Computed values

Q: What does HSE06 give for MnTe (space group P21/m)?
A: The computed least direct gap is 1.47 eV and the computed band gap with spin-orbit coupling is 1.29 eV.
When MnTe (B8, P63/mmc) is measured, the optical gap is 1.3 eV. When MnTe (NiAs type, P63/mmc) is measured, the smallest direct gap is 1.3 eV (approximate).

Task: estimate the HSE06 result for Br5MgRb3 (space group No. 140).
Answer: computed least direct gap 5.07 eV and computed band gap with spin-orbit coupling 4.85 eV

Q: What does HSE06 give for KO3PbRb (space group No. 15)?
A: The computed least direct gap is 2.89 eV, the computed band gap with spin-orbit coupling is 2.91 eV and the computed least direct gap with spin-orbit coupling is 2.91 eV.

Q: What does HSE06 give for CdK2Se4Zr (space group No. 10)?
A: The computed least direct gap is 1.37 eV and the computed band gap with spin-orbit coupling is 1.22 eV.

Q: What does GW (G0W0@r2SCAN) give for 1T-ZrSe2 (space group P-3m1)?
A: The computed least direct gap is 2.02 eV, the quasiparticle weight at valence top is 0.75, the quasiparticle weight at conduction bottom is 0.75, the computed band gap with spin-orbit coupling is 1.08 eV and the computed least direct gap with spin-orbit coupling is 1.88 eV.
In experiments on ZrSe2 (P-3m1), the smallest direct gap is 1.61 eV and the band gap is 1.2 eV.

Task: estimate the r²SCAN result for NNa2O2P (space group No. 36).
Answer: computed least direct gap 4.38 eV

Task: estimate the HSE06 result for InMg2O6Sb (space group No. 146).
Answer: computed least direct gap 4.18 eV, computed band gap with spin-orbit coupling 4.07 eV and computed least direct gap with spin-orbit coupling 4.17 eV

Task: estimate the HSE06 result for Cl6InPbRb (space group No. 163).
Answer: computed least direct gap 4.86 eV, computed band gap with spin-orbit coupling 4.64 eV and computed least direct gap with spin-orbit coupling 4.69 eV

Q: What does HSE06 give for CuHo2O5Sr (space group No. 62) (remark: 4f levels left out)?
A: The computed least direct gap is 3.85 eV.

Q: What does HSE06 give for La2O6PuRb2 (space group No. 12)?
A: The computed least direct gap is 3.25 eV.

Task: estimate the r2SCAN+U result for MgNiFe4O8 (space group R3m).
Answer: computed least direct gap 2.36 eV
Experiment gives MgNiFe4O8 (alloy, Fd-3m) a band gap of 1.92 eV (nanostructure, UV-visible spectroscopy).

Q: What does HSE06 give for BaVF4 (space group Cmcm)?
A: The computed least direct gap is 3.61 eV.

Q: What does HSE06 give for CuKNd2S4 (space group No. 63) (remark: 4f levels left out)?
A: The computed least direct gap is 1.89 eV.

Task: estimate the r2SCAN+rVV10 result for Br5CdK2Rb (space group No. 140).
Answer: computed least direct gap 3.42 eV

Q: What does HSE06 give for TaVCo2Ge2 (space group Pm)?
A: The computed least direct gap is 1.70 eV, the computed band gap with spin-orbit coupling is 1.53 eV and the computed least direct gap with spin-orbit coupling is 1.67 eV.

Q: What does HSE06 give for CeCsMnTe3 (space group No. 63)?
A: The computed least direct gap is 2.47 eV.

Task: estimate the HSE06 result for Ba6Bi2PSb (space group No. 14).
Answer: computed least direct gap 1.14 eV, computed band gap with spin-orbit coupling 0.90 eV and computed least direct gap with spin-orbit coupling 0.90 eV

Task: estimate the r²SCAN result for Br6O4SiSr5 (space group No. 15).
Answer: computed least direct gap 5.03 eV

Q: What does HSE06 give for C15H14Br2N2O3 (space group No. 2)?
A: The computed least direct gap is 3.32 eV and the computed band gap with spin-orbit coupling is 3.29 eV.

Task: estimate the HSE06 result for Cl2F7Rb (space group No. 2).
Answer: computed least direct gap 4.86 eV and computed band gap with spin-orbit coupling 4.84 eV

Q: What does r2SCAN+rVV10 give for C16H18AuCl2NO2 (space group No. 2)?
A: The computed least direct gap is 3.00 eV and the computed band gap with spin-orbit coupling is 2.97 eV.

Q: What does HSE06 give for Ba3In2MoO9 (space group Immm)?
A: The computed least direct gap is 3.00 eV and the computed band gap with spin-orbit coupling is 2.94 eV.

Q: What does HSE06 give for CuS2TeTlZr (space group No. 63)?
A: The computed least direct gap is 0.42 eV and the computed band gap with spin-orbit coupling is 0.00 eV.

Task: estimate the HSE06 result for B3H12N (space group No. 63).
Answer: computed least direct gap 6.94 eV and computed band gap with spin-orbit coupling 6.76 eV

Q: What does HSE06 give for Ba2S4Ti (space group No. 139)?
A: The computed least direct gap is 0.82 eV, the computed band gap with spin-orbit coupling is 0.63 eV and the computed least direct gap with spin-orbit coupling is 0.78 eV.

Q: What does HSE06 give for magnesium indium selenide (space group No. 111)?
A: The computed least direct gap is 2.06 eV, the computed band gap with spin-orbit coupling is 1.93 eV and the computed least direct gap with spin-orbit coupling is 1.93 eV.

Q: What does HSE06 give for K2S (space group Fm-3m)?
A: The computed least direct gap is 3.57 eV and the computed band gap with spin-orbit coupling is 3.34 eV.

Q: What does HSE06 give for F12K6Tl (space group No. 148)?
A: The computed least direct gap is 3.15 eV and the computed band gap with spin-orbit coupling is 3.10 eV.

Task: estimate the r2SCAN+rVV10 result for La3Te6Y (space group No. 58).
Answer: computed least direct gap 0.27 eV and computed band gap with spin-orbit coupling 0.12 eV

Q: What does HSE06 give for CI3LiN2Sr2 (space group No. 227)?
A: The computed least direct gap is 5.30 eV, the computed band gap with spin-orbit coupling is 4.99 eV and the computed least direct gap with spin-orbit coupling is 4.99 eV.

Q: What does r²SCAN give for Ca3Cl3N (space group No. 11)?
A: The computed least direct gap is 2.98 eV.

Task: estimate the HSE06 result for ZnNi3(P2O7)2 (space group P21/c).
Answer: computed least direct gap 5.32 eV